Computed values

Y2ZrO5 (space group P21/c) was studied in r²SCAN, where its volume equals 13.4 Å³/atom.

Ca3Pt3Ga (space group Cmcm, #63) was studied in r²SCAN, where its volume equals 21.9 Å³/atom.

Ti2Ga (space group P63/mmc, #194) was studied in r²SCAN, where its volume equals 16.1 Å³/atom. Experiment gives it a volume of 16.15 Å³/atom (diffraction).

CaCuGa (space group C2/m, #12) was studied in r²SCAN, where its volume equals 19.5 Å³/atom.